First-principles data

Formula  Symmetry  System  Method  V/N [Å3/atom]  measured
hafnium gold arsenide (Hf$_{2}$AuAs$_{4}$)  P-4m2  -  DFT (PBEsol)  18.8  -
SiSn  P63mc  +2% biaxial strain in the (0001) plane  GFN1-xTB (tight binding)  28.2  -
MgPb$_{5}$Se$_{3}$Te$_{3}$  P3m1  (11-20) biaxial strain, ε = -4.5%  HSE06 hybrid DFT  28.8  -
ethenetetracarbonitrile  P2$_{1}$/c  P = 4 GPa  r²SCAN+D3(BJ)  12.3  -
Li2HCl  R-3m  +1% biaxial strain in the (0001) plane  DFT (PBEsol)  13.0  -
SrCuO6I  P312  -  DFT (PBEsol)  13.6  -
lead germanide (PbGe$_{9}$)  I-4m2  -  MACE-MPA-0 (machine-learned potential)  25.0  -
SnPb$_{2}$STe$_{2}$  I4/mmm  P = 3 GPa  r2SCAN meta-GGA  30.0  -
TaTi2Se6  C2/m  -1.2% biaxial strain in the (001) plane  r²SCAN+D3(BJ)  22.2  -
intermetallic TaW$_{3}$Ir$_{2}$  Cmmm  -  DFT-LDA  15.3  -
intermetallic CoPt$_{2}$Fe  P4/mmm  -  PET-OMat-S (machine-learned potential)  13.7  -
indium aluminum nitride (InAl$_{5}$N$_{6}$)  P3m1  (0001) biaxial strain, ε = -3%  r2SCAN meta-GGA  10.7  -
palladium diselenide  Pa-3  P = 5 GPa  r²SCAN+SOC  19.3  PdSe2 (Pbca) at ambient pressure: volume 21.20 Å³/atom (diffraction)
intermetallic Hf$_{6}$Zn$_{7}$  R-3m  -  HSE06 hybrid DFT  17.8  -
CrCo2Te4  C2/m  -  DFT (PBEsol)  19.9  -
rock-salt indium(II) selenide  Fm-3m  -  rev-vdW-DF2  25.3  -
ordered Sc$_{2}$Si$_{0.5}$Ge$_{0.5}$O$_{5}$  I-4m2  -  rigid-ion Morse (force field)  12.8  -
Pd4CuGa  C2/m  -  BEEF-vdW  15.0  -
intermetallic ZnCu$_{2}$Ag  P4/mmm  -  OFR2  13.2  -
intermetallic CaIn$_{2}$  P6$_{3}$/mmc  (11-20) biaxial strain, ε = +4.5%  DFT (PBEsol)  27.8  -
intermetallic W$_{2}$Co$_{3}$PtNi$_{2}$  Pmm2  -  HSE06 hybrid DFT  12.0  -
CoZrF6  I4/m  -  DFT (PBEsol)  16.0  CoZrF6 (R-3): volume 15.07 Å³/atom (diffraction)
Al$_{4}$In$_{2}$As$_{5}$Sb  P3m1  -  DFT (PBEsol)  25.6  -
scandium indium oxide (Sc$_{3}$InO)  Pm-3m  uniaxial strain ε = +1% along [111]  LAK  18.4  -